Calculations on Ni5Al3 (P3m1) (no spin) with GGA-PBEsol yield a lattice constant a of 2.638 Å, a lattice constant c of 15.78 Å, a density of 6.535 g/cm³ and a mean distance to the nearest neighbour of 2.431 Å. In the lab, Ni5Al3 (Cmmm) shows a density of 6.7 g/cm³. Calculations on wurtzite-derived beta-copper gallium oxide (-2.4% biaxial strain in the (010) plane) with HSE06 hybrid DFT yield a lattice constant a of 5.294 Å, a lattice constant b of 6.760 Å, a lattice constant c of 5.241 Å, a density of 5.853 g/cm³, a mean distance to the nearest neighbour of 1.888 Å and a shortest distance from Cu to its first shell of neighbours of 2.035 Å. Experiment gives CuGaO2 (Pna21) a = 5.46, b = 6.61, c = 5.274 Å (293 K, synchrotron powder X-ray diffraction, on the paper's own axes). Experiment gives unstrained CuGaO2 (R-3m) a density of 6.034 g/cm³ (X-ray). With rVV10, we obtain for tetragonal CrCa2O3Br (#129) (remark: not the ground state) a lattice constant a of 3.873 Å, a lattice constant c of 14.61 Å, a density of 3.939 g/cm³ and a mean distance to the nearest neighbour of 2.201 Å. Calculations on tetragonal SnInAu (#99) (at 4 GPa) with r2SCAN meta-GGA (remark: doubtful: the k-mesh, or the interpolation on it, may be too coarse) yield a lattice constant a of 3.262 Å and a lattice constant c of 12.35 Å.